{"formula": "cubic Laves phase Ni₂Zr", "xc": "PBEsol", "near-Fermi-level density of states (DOS, window half-width ≈ 0.4 eV) [states/eV per atom]": 1.012}
{"formula": "La2LuScO6", "sg": "Pm", "xc": "MACE-MPA-0 (machine-learned potential)", "cell volume per atom [Å³/atom]": 16.6}
{"formula": "1T-platinum ditelluride", "case": "(101̄0)-oriented surface, 3.5 Å thick", "xc": "PBE", "remark": "doubtful: it includes the strain energy of another functional's geometry", "E_surf [J m⁻²]": 0.24}
{"formula": "C49 titanium disilicide", "sg": "Cmcm", "case": "(001)-oriented surface, 5.4 Å thick", "xc": "PET-OMAD-S (machine-learned potential)", "E_surf [J m⁻²]": 1.94}
{"formula": "AlScN₂", "sg": "P4/mmm", "xc": "PBEsol", "volumetric mass density [g cm⁻³]": 4.180, "mean NN distance [angstrom]": 2.146, "Sc–neighbour distance averaged over the 6 closest atoms [angstrom]": 2.149, "Al–neighbour distance averaged over the 6 closest atoms [angstrom]": 2.149}
{"formula": "NiPdGe₂", "sg": "Pmn2₁", "case": "(010)-oriented surface, 5.6 Å thick", "xc": "optB86b-vdW", "near-Fermi-level density of states (DOS, window half-width ≈ 0.2 eV) [states/eV per atom]": 0.663}
{"formula": "Fe₂TeSO₈F₂", "sg": "C2", "case": "neutral vacancy on the O sublattice (site 3 of 4), 28 atoms/cell", "xc": "PBEsol", "mean outward relaxation of the nearest neighbours around the defect [angstrom]": -0.021, "maximum host-atom displacement [angstrom]": 0.286}
{"formula": "PtCo₂Fe₃", "sg": "Cmmm", "xc": "r2SCAN", "magnetization M [Bohr magnetons per atom]": 2.07}
{"formula": "Cd₂ZnMg₉O₁₂", "sg": "C2/m", "xc": "vdW-DF", "remark": "doubtful: it includes the strain energy of another functional's geometry", "ΔH_mix relative to Mg₃ZnO₄ (R3̄m) and Mg₃CdO₄ (R3̄m) [meV/atom]": 10.26}
{"formula": "TiScC₂", "sg": "R3̄m", "xc": "PET-OMat-S (machine-learned potential)", "arithmetic mean of the Voigt and Reuss shear moduli [GPa]": 111.6, "VRH-averaged elastic modulus E [GPa]": 280.6, "elastic stiffness coefficient c11 [GPa]": 331.4, "elastic stiffness coefficient c12 [GPa]": 120.5, "elastic stiffness coefficient c13 [GPa]": 122.2, "elastic stiffness coefficient c33 [GPa]": 341.1}
{"formula": "AlAg", "sg": "P6̄m2", "case": "(112̄0)-oriented surface, 7.3 Å thick", "xc": "revPBE+D3(BJ)", "E_vac − EF [eV]": 4.08}
{"formula": "vanadium diantimonide", "sg": "I4/mcm", "case": "(101)-oriented surface, 4.2 Å thick", "xc": "LDA", "E_vac − EF [eV]": 4.47}
{"formula": "In", "sg": "Fm-3m", "observed": "In (I4/mmm): volume = 26.02 Å³/atom (diffraction)", "xc": "revPBE", "cell volume per atom [Å³/atom]": 28.9}
{"formula": "Na2MgSe2", "sg": "Ibam", "case": "P substituting for Se, 1 in 12", "xc": "r2SCAN", "a [angstrom]": 6.976, "cell length b [angstrom]": 11.47, "length of lattice vector c [angstrom]": 6.275, "average distance from the dopant site to its 7 nearest neighbors [angstrom]": 2.927, "change in average atomic volume [%]": -0.296}
{"formula": "ZnHgSeTe", "sg": "R3m", "case": "(112̄0)-oriented surface, 4.4 Å thick", "xc": "PBE", "electron affinity χ [eV]": 3.73}
{"formula": "C14 YMg₂", "case": "neutral Mg-on-Y antisite defect, 36 atoms/cell", "xc": "PBEsol", "near-Fermi-level density of states (DOS, window half-width ≈ 0.4 eV) [states/eV per atom]": 1.015}
{"formula": "Pb₈Se₃STe₄", "sg": "R3̄m", "xc": "PBEsol", "formation energy [eV/atom]": -0.45}
{"formula": "niobium", "case": "(111)-oriented surface, 17.9 Å thick", "xc": "PBE", "remark": "doubtful", "near-Fermi-level density of states (DOS, window half-width ≈ 0.2 eV) [states/eV per atom]": 1.358}
{"formula": "TaSrNO₂", "sg": "C2/m", "case": "neutral vacancy on the Ta sublattice (site 2 of 3), 40-atom supercell, referenced to the pure elements", "xc": "r2SCAN", "remark": "doubtful: it includes the strain energy of another functional's geometry", "formation energy E_f [eV]": 15.22}
{"formula": "HfZrO4", "sg": "I41/a", "case": "(110) surface, 5.3 Å film", "xc": "LDA", "electron affinity χ [eV]": 2.60}
{"formula": "MoWSi₄", "sg": "I4₁/amd", "case": "(001)-oriented surface, 15.6 Å thick", "xc": "PBEsol", "mean NN distance [angstrom]": 2.561, "film thickness measured between the outermost atomic centers [angstrom]": 14.17, "shortest interatomic distance [angstrom]": 2.506}
{"formula": "ReW₂Mo", "sg": "Ama2", "xc": "PBE", "formation energy [eV/atom]": 0.02}
{"formula": "Ni₂Pt₂SiGe₃", "sg": "Pm", "xc": "r2SCAN", "a [angstrom]": 5.479, "cell length b [angstrom]": 3.577, "length of lattice vector c [angstrom]": 5.983}
{"formula": "TiSi", "case": "(100) film, about 10 Å thick", "xc": "PW91", "E_vac − EF [eV]": 2.98}
{"formula": "Hf3Se5Te", "sg": "Cm", "xc": "PBE+D3(BJ)", "formation energy [eV/atom]": -1.24}
{"formula": "GaAl5P6", "sg": "Pm", "case": "S substituting for P (site 6 of 6), 1 in 12", "xc": "AM05", "remark": "doubtful", "total spin moment ms of the cell [μB]": 0.371, "maximum local spin moment [μB]": 0.033}
{"formula": "Sb₈SeS₁₁", "sg": "Pm", "xc": "r²SCAN+D3(BJ)", "hole effective mass (harmonic mean over directions) [m0]": 0.855}
{"formula": "rock-salt scandium nitride", "sg": "Fm3̄m", "case": "neutral vacancy on the Sc sublattice, 32 atoms/cell", "xc": "PBEsol", "near-Fermi-level density of states (DOS, window half-width ≈ 0.4 eV) [states/eV per atom]": 0.263}
{"formula": "TiSi3C4", "sg": "P-4m2", "case": "Sc substituting for Ti, 1 in 4", "xc": "PBEsol", "remark": "doubtful", "total spin moment ms of the cell [μB]": 0.096, "maximum local spin moment [μB]": 0.012}
{"formula": "Ti₂CSn MAX phase", "case": "In-for-Sn substitution, +1.6% biaxial strain in the (0001) plane (indexed on the ordered cell), 1 in 8", "xc": "r²SCAN+D3(BJ)+SOC", "remark": "doubtful: it includes the strain energy of another functional's geometry", "substitutional energy [eV]": 0.03}
{"formula": "Sn₃Ge₅S₃Se₅", "sg": "Pm", "xc": "LDA", "remark": "doubtful: it includes the strain energy of another functional's geometry", "formation energy [eV/atom]": -0.32}
{"formula": "SiO2", "sg": "P21", "case": "(100) surface, 13.0 Å film", "observed": "SiO2 (phase not stated): mean surface energy = 0.3 J/m²", "xc": "LDA", "remark": "doubtful: it includes the strain energy of another functional's geometry", "E_surf [J m⁻²]": 1.83}